DFT results

GGA-PBEsol predicts that HfLi2O6W [R3, no. 146] has a calculated band gap of 3.1 eV.
MACE-MPA-0 (machine-learned potential) gives CoNiSn4 [P4/nmm, no. 129] a lowest optical phonon at the zone centre (negative if imaginary) of 44.81 cm⁻¹.
GGA-PBE gives BaNiZn [Pnma, no. 62] a magnetic moment of 0.0 μB per atom.
GFN1-xTB (tight binding) gives WS2 (tungsten(IV) sulfide) [P4_2/mnm, no. 136] a density of states within about 0.2 eV of the Fermi level of 0.284 states/eV per atom.
GGA-PBEsol gives ordered Sn0.25Ge0.25Si0.5O2 [Pm, no. 6] (biaxially strained by -0.75% in the (001) plane) a calculated smallest direct gap of 2.405 eV.
PBE+D3(BJ) predicts that CuGaS2 (copper thiogallate) [P4/mmm, no. 123] (-2.4% uniaxial deformation along [001]) has a lattice constant a of 3.564 Å, a lattice constant c of 4.820 Å, a density of 5.353 g/cm³, a mean distance to the nearest neighbour of 2.410 Å, a shortest distance from Cu to its first shell of neighbours of 2.410 Å and a longest distance from Cu to its first shell of neighbours of 2.520 Å. As measured, unstrained CuGaS2 (I-42d) has a density of 4.45 g/cm³ (single crystal).
LDA gives ordered Ta0.5Nb0.5BiO5 [Pm, no. 6] (remark: doubtful: it includes the strain energy of another functional's geometry) a formation energy of -2.0 eV per atom.
LDA predicts that Al3AsPSb [P3m1, no. 156] (biaxially strained by -1.5% in the (0001) plane) has a volume of 23 Å³ per atom.
GGA-PBEsol gives cubic double perovskite strontium zinc tungstate (at 4 gigapascals) a volume of 12 Å³ per atom. Measurements on Sr2ZnWO6 (Fm-3m) at ambient pressure find a volume of 12.59 Å³/atom (diffraction).
r2SCAN+D3(BJ) predicts that MoS2Te2V [P3m1, no. 156] (+1.5% uniaxial deformation along [1-100]) has a density of states within about 0.2 eV of the Fermi level of 0.153 states/eV per atom, a spin polarisation near the Fermi level of -2.85 % and a largest spin moment on one atom of 0.899 μB.
CHGNet 0.3.0 (machine-learned potential) gives Nb6AsP5 [C2] (+2% uniaxial strain along [100]) an energy relative to the unstrained cell of 2.162 meV/atom and a uniaxial stress, positive in tension of 2.191 GPa.
GGA-PBEsol gives CdLiO4P [Pnma, no. 62] (-0.75% uniaxial deformation along [100]) a volume of 12 Å³ per atom. Experiment gives unstrained CdLiO4P (Pna21) a volume of 11.54 Å³/atom (diffraction).
SevenNet-0 (machine-learned potential) predicts that Sc2Al2C2Sn [R3m] has an elastic constant C44 of 22.60 GPa.
HSE predicts that ordered CuIn0.75Ga0.25O2 [P2/m, no. 10] has a calculated smallest direct gap of 1.886 eV.
MACE-MPA-0 (machine-learned potential) gives Al3AsNP [P3m1, no. 156] a formation energy of -0.6 eV per atom.
GGA-PBEsol predicts that t-tellurium (biaxially strained by +1% in the (0001) plane) has a lowest optical phonon at the zone centre (negative if imaginary) of 83.01 cm⁻¹.
GGA-PBEsol gives HfNb2Si6 [C222, no. 21] (lattice fixed to that of Nb2VSi6) a density of states within about 0.2 eV of the Fermi level of 0.217 states/eV per atom.
GGA-PBEsol gives ordered In0.5Ga0.5AlO3 [Cm, no. 8] a lowest optical phonon at the zone centre (negative if imaginary) of 98.03 cm⁻¹.
GGA-PBE gives Cr7Ta6 [R-3m, no. 166] an elastic constant C33 of 339.0 GPa and an elastic constant C44 of 74.13 GPa.
LDA gives tetrataenite (FeNi) (+0.5% uniaxial deformation along [100]) a volume of 10 Å³ per atom. Experiment gives unstrained FeNi (P4/mmm) a volume of 11.49 Å³/atom (diffraction).
rev-vdW-DF2 predicts that CrMoO6 [Imma] (at 4.5 GPa) (remark: doubtful: the cell isn't fully relaxed) has a volume of 13 Å³ per atom.
GGA-PBE predicts that In3O6Sc [R-3, no. 148] (R-3 atomic arrangement with 12% mixed pairs) has a volume of 13 Å³ per atom.
GGA-PBEsol gives zinc-blende GaN [F-43m] a bulk modulus of 188 GPa. Experiment gives GaN (P63mc) a bulk modulus of 180 GPa.
MACE-MPA-0 (machine-learned potential) gives InAlSe3 [R3c] (remark: without LO-TO splitting) a highest zone-center phonon of 242 cm⁻¹.